{"compound": "Fe3Co2Cu7", "space_group": "P-4m2", "system": "at p = 8 GPa", "method": "PBEsol", "ΔV/V [%]": -3.899}
{"compound": "GaSBr", "space_group": "Pmmn", "system": "at the lattice parameters of CrSBr", "method": "PBE", "theoretical minimum vertical band gap [eV]": 1.129}
{"compound": "Ti2Ru4RhAl3", "space_group": "P4mm", "method": "PBEsol", "atomic volume [Å³/atom]": 13.6}
{"compound": "PbSrZr2O6", "space_group": "P4/mmm", "system": "at p = 6 GPa", "method": "PBE", "lattice parameter a [Å]": 4.128, "unit-cell edge length c [Å]": 8.261, "crystallographic density Dx [g/cc]": 6.762, "nearest-neighbor distance averaged over all atoms [Å]": 2.230, "minimum first-shell distance around Zr [Å]": 2.057, "maximum first-shell Zr–neighbour separation r_max [Å]": 2.074}
{"compound": "VO", "space_group": "Pm-3m", "system": "on the lattice of NbO", "method": "PBEsol", "net spin moment [μ_B/atom]": 0.09}
{"compound": "In2O3", "space_group": "C2/m", "method": "PBEsol", "remark": "doubtful", "harmonic average of the effective mass of holes over crystal directions [m_e]": 3.322}
{"compound": "CuCl2", "space_group": "Fm-3m", "method": "LDA", "remark": "doubtful: it includes the strain energy of another functional's geometry", "energy relative to the P4/mmm phase [meV/atom]": 187.6}
{"compound": "SbBN2", "space_group": "Pmma", "method": "optB86b-vdW", "theoretical bandgap [eV]": 0.00}
{"compound": "NbRuB", "space_group": "P-62m", "system": "-1.5% uniaxial strain along [11-20]", "method": "PBE", "atomic volume [Å³/atom]": 12.3}
{"compound": "WTaC2", "space_group": "P4/mmm", "method": "rSCAN", "heat of formation [eV/atom]": -0.25}
{"compound": "BiInO2Se", "space_group": "I4mm", "method": "PBE", "DOS within ~0.2 eV of EF [states/eV per atom]": 0.150}
{"compound": "simple cubic Sb", "method": "LDA", "atomic volume [Å³/atom]": 27.9, "lab value": "volume 31.55 Å³/atom (diffraction)"}
{"compound": "Mn2S3", "space_group": "R-3c", "method": "PBEsol", "heat of formation [eV/atom]": -0.66}
{"compound": "NaTaO3", "space_group": "R3c", "method": "r2SCAN", "heat of formation [eV/atom]": -2.89, "lab value": "NaTaO3 (orthorhombic perovskite, Pnma): formation enthalpy -1378 kJ/mol (powder, 298 K, oxide melt solution calorimetry with thermochemical cycle)"}
{"compound": "NbVO5", "space_group": "Cm", "system": "ε_biax = -1.2% in the (001) plane", "method": "PBEsol", "atomic volume [Å³/atom]": 12.8}
{"compound": "SnWO5", "space_group": "Amm2", "system": "ε_biax = -2% in the (010) plane", "method": "PBEsol", "atomic volume [Å³/atom]": 13.6}